Calculated properties

TaRuCo (P63/mmc) by MACE-MPA-0 (machine-learned potential) (remark: without LO-TO splitting) -> highest phonon wavenumber at q = 0 (without LO–TO splitting) 231 cm-1
Cd3Zn3SeTe5 (P3m1), +3% uniaxial strain along [0001], other dimensions held by Stillinger-Weber (force field) (remark: without LO-TO splitting) -> highest phonon wavenumber at q = 0 (without LO–TO splitting) 282 cm-1
Cu2InScO4 (C2/m) by DFT-r2SCAN (remark: without LO-TO splitting) -> highest phonon wavenumber at q = 0 (without LO–TO splitting) 687 cm-1
CsKSe (R-3m) by DFT-r2SCAN (remark: without LO-TO splitting) -> highest phonon wavenumber at q = 0 (without LO–TO splitting) 130 cm-1
SrPdH6 (R-3m) by PBEsol+SOC (remark: without LO-TO splitting) -> highest phonon wavenumber at q = 0 (without LO–TO splitting) 1972 cm-1
Sr2SnAgN (P4/mmm) by DFT-PBEsol (remark: without LO-TO splitting) -> highest phonon wavenumber at q = 0 (without LO–TO splitting) 350 cm-1
rhombohedral WS2, +2.4% shear strain between [11-20] and [1-100] by HSE06+D3 (remark: without LO-TO splitting) -> highest phonon wavenumber at q = 0 (without LO–TO splitting) 457 cm-1 [experiment: unstrained WS2 (P63/mmc): highest zone-centre phonon 438.3 cm⁻¹ (powder, 300 K, infrared reflectance)]
MgHfZnGa (Pmmm), +1.5% biaxial strain in the (010) plane by DFT-PBEsol (remark: without LO-TO splitting) -> highest phonon wavenumber at q = 0 (without LO–TO splitting) 288 cm-1